cubic stannic selenide in #227, temperature: 300; Boltzmann equation in PET-MAD, on a structure that the potential relaxed and DFT didn't; mean phonon thermal conductivity κ<sub>ph</sub> at 300 K from the Peierls-Boltzmann equation with a learned interatomic potential 3.58 W/mK; κ<sub>ph</sub> at 300 K along the most thermally conductive direction, from the BTE using a machine learning potential (MLP) 3.58 W/mK; lowest directional lattice thermal conductivity at 300 K from the Boltzmann transport equation with a machine-learning interatomic potential 3.58 W/mK; anisotropy factor κ<sub>lat</sub>(max)/κ<sub>lat</sub>(min) at T = 300 K from the BTE with MLIP force constants 1.00; average lattice thermal conductivity without isotope scattering at 300 K from the Boltzmann transport equation with a machine-learned interatomic potential 3.65 W/mK; phonon ⟨Γ/ω⟩ at 300 K (MLIP, BTE) 1.70 %; vs expt.: SnSe2 (P-3m1): thermal conductivity = 6.9 W/(m K) (single crystal, in the basal plane, 300 K, laser flash)
tetragonal As<sub>4</sub>Cd<sub>2</sub>SiSn in #82, temperature: 300, grain: 50; Boltzmann equation in PET-MAD, on a structure that the potential relaxed and DFT didn't; mean phonon thermal conductivity κ<sub>ph</sub> at 300 K from the Peierls-Boltzmann equation with a learned interatomic potential 6.65 W/mK; κ<sub>ph</sub> at 300 K along the most thermally conductive direction, from the BTE using a machine learning potential (MLP) 6.84 W/mK; lowest directional lattice thermal conductivity at 300 K from the Boltzmann transport equation with a machine-learning interatomic potential 6.29 W/mK; anisotropy factor κ<sub>lat</sub>(max)/κ<sub>lat</sub>(min) at T = 300 K from the BTE with MLIP force constants 1.09; average lattice thermal conductivity without isotope scattering at 300 K from the Boltzmann transport equation with a machine-learned interatomic potential 6.75 W/mK; phonon ⟨Γ/ω⟩ at 300 K (MLIP, BTE) 1.11 %